Calculated properties

We ran PBE on barium monoferrite (BaFe$_2$S$_4$) and found that its volume is 22.4 Å³ per atom. We ran PET-MAD-S 1.6 (machine-learned potential) on Ni$_2$NBr (space group P$\bar{4}$m2, No. 115) (remark: doubtful: it relaxed to a cell whose proportions differ from the given one's by over 8%; without LO-TO splitting) and found that its top optical phonon is 657 cm⁻¹. When ordered Al$_{0.5}$Ga$_{1.5}$NSb (space group Cm, No. 8) (at 4.5 gigapascals) is calculated with PBEsol, the calculated band gap is 0.00 eV. We ran r2SCAN on lanthanum yttrium aluminum oxide (LaYAl$_2$O$_6$) (space group I$\bar{4}$2m, No. 121) (+1.6% strain applied along the [100] axis) (remark: doubtful) and found that its hole mass (harmonic mean over directions) is 1.096 m_e. When ordered InP$_{0.5}$As$_{0.5}$ (space group Pmm2, No. 25) is calculated with GFN1-xTB (tight binding), the volume is 27.3 Å³ per atom. When 2H-aluminum nitride (+1% strain applied along the [0001] axis) is calculated with MEAM (force field), the volume is 10.5 Å³ per atom. When unstrained AlN (P63mc) is measured, the volume is 10.43 Å³/atom (diffraction). When Tl$_2$TeCl$_6$ (space group Fm$\bar{3}$m, No. 225) (+2% [001] uniaxial strain, lateral dimensions fixed) is calculated with PET-MAD-S 1.6 (machine-learned potential), the energy relative to the unstrained cell is 0.898 meV/atom and the uniaxial stress, positive in tension is 0.491 GPa. When magnesium platinum oxide (Mg$_2$Pt$_3$O$_8$) (space group P6$_3$mc, No. 186) is calculated with LDA+U, the hole mass (harmonic mean over directions) is 4.059 m_e.